We ran HISS on 2H-NbSe2 [P6_3/mmc] (-1% strain applied along the [11-20] axis) and found that its calculated band gap is 0.00 eV. Measurements on unstrained NbSe2 (P63/mmc) find a band gap of 0 eV (a metal, no gap).

When AuK3Na2O2Te [P-4m2] is calculated with DFT-r2SCAN, the calculated band gap is 1.77 eV.